Lattice constant c: theory against experiment

paraelectric LiTaO3. Calculations give 13.69 Å with HSE, 13.81 Å with GGA-PBE, 13.67 Å with GGA-PBEsol and 13.7 Å with r²SCAN. Experiment gives 13.763 Å (trigonal).

TbMn6Ge6 (P6/mmm). Calculations give 8.135 Å with GGA-PBE. Experiment gives 8.169 Å.

Gd3CuGeS7 (P63). Calculations give 5.848 Å with PBE+U. Experiment gives 5.759 Å (hexagonal) and 5.77 Å (hexagonal).

Sc6CoTe2 (P-62m). Calculations give 3.697 Å with GGA-PBEsol and 3.768 Å with r²SCAN. Measurements give 3.78 Å (polycrystal, 295 K, powder X-ray diffraction).

3R-NbS2 (R3m). Calculations give 18.18 Å with r²SCAN+D3(BJ), 18.06 Å with rev-vdW-DF2 and 17.64 Å with PBE+D3(BJ). In the lab it is 17.81 Å (rhombohedral) and 17.86 Å (rhombohedral layered (3R type), ceramic, powder XRD).

In5Bi3 (I4/mcm). Calculations give 12.77 Å with DFT-LDA and 13.11 Å with r²SCAN. Experiment gives 12.68 Å (tetragonal).

K2ZnSn2Se6 (P4/ncc). Calculations give 19.88 Å with GGA-PBE, 19.75 Å with HSE, 19.7 Å with r²SCAN, 19.58 Å with r²SCAN+rVV10 and 19.73 Å with PBE0. In the lab it is 19.57 Å (293 K, diffraction).

YbMn2Sb2 (P-3m1). Calculations give 7.256 Å with GGA-PBEsol. Measurements give 7.439 Å (diffraction), 7.445 Å (X-ray diffraction) and 7.448 Å (trigonal CaAl2Si2-type, 300 K, powder XRD).